With revPBE, we obtain for the (0001) surface plane of hexagonal Mn-Pt compound Mn3Pt (P63/mmc) (6.0 Å thick layer) (remark: doubtful) an electron work function of 4.95 eV. Calculations on tetragonal strontium hafnate (I4/mcm) with HSE06@PBE yield a calculated bandgap energy of 5.84 eV. In the lab, SrHfO3 (cubic perovskite, Pm-3m) shows a band gap of 6.1 eV. Calculations on the (001) surface plane of tetragonal hafnium vanadium germanide HfVGe (I4/mmm) (14.4 Å thick layer) with LDA yield an electron work function of 3.50 eV. Calculations on the (11-20) surface plane of trigonal indium aluminum phosphide InAl2P3 (P3m1) (7.9 Å thick layer) with PBE+D3(BJ) (remark: doubtful: it includes the strain energy of another functional's geometry) yield a surface formation energy of 0.96 J m-2. With TPSS, we obtain for a neutral Na vacancy in monoclinic NaOH (P21/m) (24-atom cell) a total spin moment per cell of 1 μB and a highest spin moment of any atom of 0.152 μB. With r²SCAN, we obtain for trigonal germanium nitride (P31c) an a of 8.223 Å and a length of lattice vector c of 5.945 Å. When Ge3N4 (P31c) is measured, a = 8.202, c = 5.941 Å (α). Calculations on the (010) surface plane of orthorhombic indium gallium arsenide InGa2As3 (Imm2) (12.5 Å thick layer) with WC (remark: doubtful: it includes the strain energy of another functional's geometry) yield a surface formation energy of 0.64 J m-2. With MACE-MPA-0 (machine-learned potential), we obtain for the (11-20) surface of KSbO3 (R-3) (11.0 Å film) a surface formation energy of 0.55 J m-2. Calculations on Zn replacing Cr (Zn_Cr) in rhombohedral chromium(III) fluoride (R-3c) (25% Zn substitution) with PBEsol yield an a of 4.948 Å, a length of lattice vector c of 13.33 Å, an average distance from the impurity site to the 6 nearest atoms of 2.013 Å and a relative change in volume per atom of 2.465 %. With PBE, we obtain for C replacing N (C_N) (next to 6 Hf) in hexagonal ordered Hf0.5Zr0.5N (P-6m2) (5.56% C substitution) a D(E) averaged from about 0.4 eV below to about 0.4 eV above EF of 0.263 states/eV per atom. With r²SCAN, we obtain for 4H-silicon carbide a calculated bandgap energy of 2.60 eV. As measured, it has a band gap of 3.1 eV (4H, 298 K). Calculations on Fe7Co5Ni2 (Cmmm) with PBEsol yield a net spin moment of 2.13 μ_B/atom. Calculations on N replacing O (N_O) (next to 1 Hf and 1 Ti) in trigonal HfGeTi2O8 (P3) (4.17% N substitution) with HSE06 (remark: doubtful) yield a calculated maximum bandgap in the neighbourhood of the Fermi energy of 2.277 eV. With r2SCAN+D3(BJ), we obtain for a neutral Li antisite on the Hg site (Li_Hg) (14-fold site) in rhombohedral lithium magnesium mercury germanide Li4MgHg2Ge (R3m) (32-atom host supercell, chemical potentials taken from the elemental phases) a ΔEf of 0.29 eV. With r²SCAN, we obtain for Pb replacing Al (Pb_Al) in zinc-blende aluminum phosphide (sublattice concentration 1/16) a highest spin moment of any atom of 0.085 μB. Calculations on the (010) surface plane of monoclinic ordered ZnS0.5Se0.5 (Cm) (3.9 Å thick layer) with LDA yield an electron affinity (EA) of 2.86 eV. With HSE06@PBE, we obtain for a 2D form of monoclinic SnPt2S2Se4 (C2) (thickness of 2 layers) a calculated minimum direct energy gap of 1.970 eV. Calculations on N substituting for O in wurtzite ZnO (P63mc) (1 in 18) with PBE+D4 yield a total spin moment per cell of 0.989 μB and a highest spin moment of any atom of 0.266 μB. Calculations on the neutral O vacancy (V_O) (site 1 of 2) in tetragonal niobium dioxide (I41/a) (24-atom host supercell, O-rich regime) with rSCAN (remark: doubtful: it includes the strain energy of another functional's geometry) yield a ΔEf of 6.28 eV. With PBE0@PBE, we obtain for the (11-20) surface plane of rhombohedral sodium niobate (R3c) (10.8 Å thick layer) an electron affinity (EA) of 2.90 eV. With r²SCAN, we obtain for the (100) surface plane of tetragonal magnesium telluride MgTe3 (P-421m) (15.5 Å thick layer) (remark: doubtful: the cells may differ in a second way, such as a distortion that only some of them made, so their differences needn't come from the stated change) an ionization potential (IP) of 5.40 eV. With PBE+D3, we obtain for villiaumite (sodium fluoride) a cell volume per atom of 12.6 Å3/atom. Experiment gives it a volume of 12.49 Å³/atom (341 K, diffraction). With rev-vdW-DF2, we obtain for the neutral Nb vacancy (V_Nb) in cubic Ti-Nb-Ru compound TiNbRu2 (Fm-3m) (32-atom host supercell, chemical potentials taken from the elemental phases) a ΔEf of 1.15 eV. With PBEsol, we obtain for a 2D form of ordered MnPSe2.5S0.5 (remark: not the ground state) an electron work function of 4.79 eV.